First-principles data

Q: What does r²SCAN give for NiCu6 (space group C2/m) (+0.75% uniaxial strain along [010])?
A: The longest distance from Ni to its first shell of neighbours is 2.536 Å and the mean transverse strain is -0.269 %.

Task: estimate the r²SCAN result for BeHg4Se5 (space group I-4, no. 82) (remark: doubtful: the gap is so narrow that the bands may be crossed or inverted).
Answer: calculated band gap 0.11 eV

Task: estimate the GGA-PBEsol result for LiHg2InS4 (space group Pmn21).
Answer: electron effective mass 0.15 m_e

Q: What does r²SCAN give for NaLi2WO4 (space group I-42m, no. 121)?
A: The formation energy is -2.11 eV/atom.

Task: estimate the MS-B86bl result for Fe7Pt2Co5 (space group P4/mmm, no. 123) (at 12 GPa).
Answer: density of states within about 0.4 eV of the Fermi level 0.612 states/eV per atom, spin polarisation near the Fermi level -50.39 % and largest spin moment on one atom 2.904 μB

Task: estimate the AM05 result for VF3 (space group Pm-3m) (spins parallel).
Answer: density of states within about 0.4 eV of the Fermi level 0.592 states/eV per atom, spin polarisation near the Fermi level 99.93 % and largest spin moment on one atom 1.590 μB

Task: estimate the MACE-MPA-0 (machine-learned potential) result for AlGa2NAs2 (space group Imm2, no. 44) (remark: doubtful: it relaxed to a cell whose proportions differ from the given one's by over 8%).
Answer: shear modulus (Hill average) 31.50 GPa, Young's modulus (Hill average) 83.85 GPa, Poisson's ratio (Hill average) 0.331, Vickers hardness (empirical estimate) 4.756 GPa, longitudinal speed of sound in a polycrystal 5.025 km/s and transverse speed of sound in a polycrystal 2.525 km/s

Task: estimate the PET-OMat-S (machine-learned potential) result for LuSc5SiSe3S2 (space group Cm, no. 8).
Answer: formation energy -1.59 eV/atom

Q: What does HSE give for Cs4Mg2Cd2Sb3P (space group Fmm2, no. 42) (at 1.5 GPa)?
A: The calculated band gap is 0.88 eV.

Q: What does B3PW91 give for La3LuSc2O9 (space group P3m1, no. 156)?
A: The calculated band gap is 4.77 eV.

Task: estimate the GW (G0W0 from r2SCAN) result for Hf2Te3SCl4 (space group Cm, no. 8).
Answer: calculated smallest direct gap 1.957 eV

Q: What does GGA-PBEsol give for AgCu2 (space group Cmcm)?
A: The bulk modulus is 143 GPa.

Q: What does LDA give for Hf3TiSe5Te3 (space group P3m1, no. 156) (+2.4% uniaxial deformation along [1-100], cell otherwise fixed)?
A: The density of states within about 0.4 eV of the Fermi level is 0.308 states/eV per atom.

Q: What does r2SCAN+D3(BJ)-ATM give for VWS3Se (space group P3m1) (at 8 GPa)?
A: The density of states within about 0.4 eV of the Fermi level is 0.192 states/eV per atom, the spin polarisation near the Fermi level is -49.44 % and the largest spin moment on one atom is 0.847 μB.

Q: What does GGA-PBEsol give for MgCoNi3O8 (space group R-3m, no. 166) (-1.5% isotropic strain within the (11-20) plane)?
A: The volume is 9.8 Å³/atom.

Task: estimate the r2SCAN+D3(BJ) result for AsS2 (space group C2/m, no. 12) (+2% uniaxial deformation along [010]).
Answer: hole mass (harmonic mean over directions) 0.419 m_e, energy relative to the unstrained cell 2.160 meV/atom and uniaxial stress, positive in tension 1.542 GPa

Q: What does r2SCAN+D3(BJ) give for β-krypton difluoride (space group P42/mnm, no. 136)?
A: The volume is 19.5 Å³/atom.

Q: What does PET-MAD-S 1.6 (machine-learned potential) give for VMo2NbO8 (space group P2/m) (-0.5% biaxial strain in the (100) plane)?
A: The volume is 10.8 Å³/atom.

Task: estimate the PET-OMAD-S+D3(BJ) (machine-learned potential) result for K2AuCuSe2 (space group C2/m).
Answer: volume 27.8 Å³/atom

Task: estimate the rev-vdW-DF2 result for Al3B3N5Sb (space group Cm).
Answer: density of states within about 0.4 eV of the Fermi level 0.163 states/eV per atom

Q: What does rVV10 give for C4H10F4SiS2 (space group P21/c, no. 14) (in the C4H10F4GeS2 lattice) (remark: doubtful: the cell isn't fully relaxed)?
A: The electron effective mass is 1.41 m_e.

Task: estimate the GGA-PBEsol result for Mo7Co6 (space group R-3m, no. 166) (+3% uniaxial deformation along [1-100]).
Answer: density of states within about 0.4 eV of the Fermi level 1.054 states/eV per atom, energy relative to the unstrained cell 10.85 meV/atom and uniaxial stress, positive in tension 9.222 GPa

Task: estimate the GGA-PBEsol result for TaWCo6 (space group I4mm, no. 107).
Answer: calculated band gap 0.00 eV

Q: What does GGA-PBEsol give for Ti2RuSi2 (space group P4/mbm, no. 127) (-2.4% uniaxial deformation along [100], cell otherwise fixed)?
A: The density of states within about 0.2 eV of the Fermi level is 0.604 states/eV per atom, the energy relative to the unstrained cell is 9.457 meV/atom and the uniaxial stress, positive in tension is -8.725 GPa.

Q: What does WC give for Pb2SnZnSe4 (space group Pm, no. 6) (remark: doubtful: it includes the strain energy of another functional's geometry)?
A: The formation energy is -0.40 eV/atom.

Task: estimate the PBEsol+D3(BJ) result for ZnGeSb2 (space group R3m, no. 160).
Answer: density of states within about 0.2 eV of the Fermi level 0.203 states/eV per atom and mean Fermi velocity 5.418 10⁵ m/s

Q: What does r²SCAN give for CdSn5Te6 (space group C2/m, no. 12)?
A: The shortest distance from Sn to its first shell of neighbours is 3.156 Å and the longest distance from Sn to its first shell of neighbours is 3.224 Å.

Task: estimate the r²SCAN result for Ca2Cu2ZnO2S2 (space group I4/mmm) (+1.5% biaxial strain in the (100) plane).
Answer: lattice constant c 17.34 Å, density 4.578 g/cm³, mean distance to the nearest neighbour 2.264 Å, shortest distance from O to its first shell of neighbours 1.940 Å, longest distance from O to its first shell of neighbours 1.989 Å and strain normal to the (100) plane -0.989 %

Q: What does GGA-PBEsol give for MoCo2Pt (space group I4/mmm, no. 139) (at 7.5 GPa)?
A: The density of states within about 0.4 eV of the Fermi level is 1.165 states/eV per atom and the largest spin moment on one atom is 0.777 μB.

Q: What does r²SCAN give for Mo2AlN (space group P63/mmc) (+1% biaxial strain in the (11-20) plane)?
A: The calculated band gap is 0.00 eV.

Q: What does rev-vdW-DF2 give for NbV2S2Se4 (space group P3m1) (spins ferromagnetic)?
A: The volume is 20.3 Å³/atom.

Task: estimate the SevenNet-l3i5+D3(BJ) (machine-learned potential) result for C20H14N2O2 (space group P-1, no. 2).
Answer: volume 8.9 Å³/atom
Experimentally, it has a volume of 9.74 Å³/atom (293 K, diffraction).